First-principles data

Zn₅S₄Se [I4̄m2] (under biaxial strain of -1.2% in the (001) plane) was studied in r2SCAN meta-GGA, where its cell volume per atom equals 20.0 Å³ per atom. Within SevenNet-0 (machine-learned potential), LiBiZr₂O₆ [P4/mmm] is found to have a cell volume per atom of 14.2 Å³ per atom. Within rigid-ion Morse (force field), tetragonal CaTiO₃ perovskite is found to have a cell volume per atom of 11.3 Å³ per atom. When it is measured, the volume is 11.76 Å³/atom (298 K, diffraction). Within MACE-MPA-0 (machine-learned potential), L12 YIn₃ is found to have a cell volume per atom of 25.1 Å³ per atom. Measurements on it find a volume of 24.33 Å³/atom (diffraction).